| crystal | space group | case | functional | remark | result | observed |
|---|---|---|---|---|---|---|
| ordered In0.25Ga0.75Te0.5S0.5 | P3m1, no. 156 | - | DFT (LDA) | - | Voigt–Reuss–Hill shear modulus 17.83 GPa; Young's modulus (Voigt–Reuss–Hill average) 44.95 GPa; C11 77.91 GPa; C12 25.49 GPa; C13 14.41 GPa; C33 38.42 GPa | - |
| ZrFe4Au | F-43m | - | DFT (r2SCAN) | - | softest optical mode frequency at q = 0 (negative if unstable) 116.3 1/cm | - |
| TaCu2In | Fm-3m, no. 225 | - | PET-OMat-S (machine-learned potential) | without LO-TO splitting | highest optical phonon frequency at Γ 174 1/cm | - |
| Ag3Al | Imm2 | - | DFT-PBEsol | - | softest optical mode frequency at q = 0 (negative if unstable) 60.70 1/cm | - |
| V2ZnCu | P4mm, no. 99 | - | AM05 | - | DOS within ~0.2 eV of EF 0.978 states/eV per atom; ⟨vF⟩ 3.274 10⁵ m/s | - |
| Nb6Cr | C2/m, no. 12 | - | MACE-MPA-0 (machine-learned potential) | - | softest optical mode frequency at q = 0 (negative if unstable) 98.57 1/cm | - |
| Sc3As2S | Immm, no. 71 | at 10 GPa | DFT (r2SCAN) | - | DOS within ~0.2 eV of EF 0.261 states/eV per atom | - |
| Li3ScAs2 | P-3m1 | - | vdW-DF2 | - | calculated electronic band gap 0.00 eV | - |
| GaSbTa2O8 | P2, no. 3 | - | DFT (r2SCAN) | doubtful: the cell and its end members may not have kept one structure | mixing energy relative to SbTaO4 and GaTaO4 in the Pnc2 structure 39.52 meV per atom | - |
| ordered YSe0.5S0.5 | R3m, no. 160 | - | HISS | - | volume per atom 22.4 Å³/atom | - |
| C2BrNO | P-1, no. 2 | - | SevenNet-l3i5+D3(BJ) (machine-learned potential) | - | bulk elastic modulus 8 GPa | - |
| Pb2Se3S | R-3m | - | hybrid DFT (HSE06) | doubtful | calculated electronic band gap 0.25 eV | - |
| WO2 | Fm-3m | at 15 GPa | DFT (LDA) | - | DOS within ~0.2 eV of EF 1.237 states/eV per atom; ⟨vF⟩ 2.331 10⁵ m/s | - |
| Ge2Sn2S3Te | Amm2 | - | DFT (LDA) | - | hole effective mass mh* harmonically averaged over directions 0.436 mₑ | - |
| tetragonal perovskite BaTiO3 | - | - | DFT (LDA) | - | calculated minimum direct band gap 2.246 eV | smallest direct gap 3.05 eV (tetragonal, single crystal, 298 K, from k^2 extrapolation, optical absorption edge) |
| K2WO4 | Fd-3m | - | DFT (r2SCAN) | - | softest optical mode frequency at q = 0 (negative if unstable) 67.00 1/cm; average κL at room temperature 1.567 W m⁻¹ K⁻¹; isotropic average of the lattice thermal conductivity tensor at room temperature in the absence of isotopic disorder 1.571 W m⁻¹ K⁻¹ | - |
| ordered Sc0.6Al0.4N | Immm, no. 71 | - | DFT-PBEsol | - | formation energy -1.74 eV per atom | - |
| Y2GeO5 | Cmc2_1, no. 36 | - | DFT-PBEsol | - | static k value 14.2 | - |
| SrMg2H6 | P-31m, no. 162 | -2.25% biaxial strain in the (11-20) plane | vdW-DF-C09 | - | volume per atom 12.5 Å³/atom | - |
| sinoite (Si2N2O) | - | -4.5% biaxial strain in the (010) plane, other dimensions held | DFT (LDA) | - | calculated minimum direct band gap 5.913 eV | - |
| NiAg7 | Fm-3m | - | DFT (LDA) | - | formation energy 0.09 eV per atom | - |
| L12 FePt3 | Pm-3m, no. 221 | -1.5% uniaxial strain along [110] | hybrid DFT (HSE06) | not the ground state | softest optical mode frequency at q = 0 (negative if unstable) 112.5 1/cm | - |
| Nb2PbC | P63/mmc | - | vdW-DF2 | without LO-TO splitting | highest optical phonon frequency at Γ 561 1/cm | - |
| In4Te3 | R-3m, no. 166 | - | DFT-PBEsol | - | volume per atom 29.5 Å³/atom | In4Te3 (Pnnm): volume 31.62 Å³/atom (diffraction) |
| MgPb3O4 | P-43m, no. 215 | - | AM05 | - | CBM effective mass 0.80 mₑ | - |
| Sr2NiCu | R3m | - | DFT (r2SCAN) | doubtful | ⟨vF⟩ 4.024 10⁵ m/s | - |
| AlN | F-43m | - | hybrid DFT (HSE06) | - | calculated minimum direct band gap 5.568 eV | AlN (F-43m): smallest direct gap 5.93 eV (film, spectroscopic ellipsometry) |
| Ti2Pt2NiCuZn2 | P-4m2 | - | hybrid DFT (HSE06) | - | calculated electronic band gap 0.00 eV | - |
| NiPtCu8 | P2/m, no. 10 | - | hybrid DFT (HSE06) | - | volume per atom 12.2 Å³/atom | - |
| chalcopyrite BeSiAs2 | - | - | DFT (r2SCAN) | - | bulk elastic modulus 84 GPa | - |
| ordered LiTa0.5Nb0.5Se3 | R3, no. 146 | - | HISS+SOC | - | hole effective mass mh* harmonically averaged over directions 0.573 mₑ; Voigt–Reuss–Hill shear modulus 27.05 GPa; Young's modulus (Voigt–Reuss–Hill average) 68.65 GPa; maximum phonon frequency at Γ (simulation cell) 314.1 1/cm; mixing energy relative to LiTaSe3 and LiNbSe3 in the R3c structure 0.249 meV per atom; Hill-averaged Poisson ratio 0.269 | - |
| Sc2PdCu | P4/mmm, no. 123 | - | DFT-PBEsol | - | DOS within ~0.2 eV of EF 0.770 states/eV per atom; ⟨vF⟩ 4.719 10⁵ m/s; ħω_p (directional average) 5.679 eV; in-plane Drude plasma frequency 5.814 eV; ħω_p,c 5.399 eV; orientationally averaged ρλ figure of merit 8.292 10⁻¹⁶ Ω m² | - |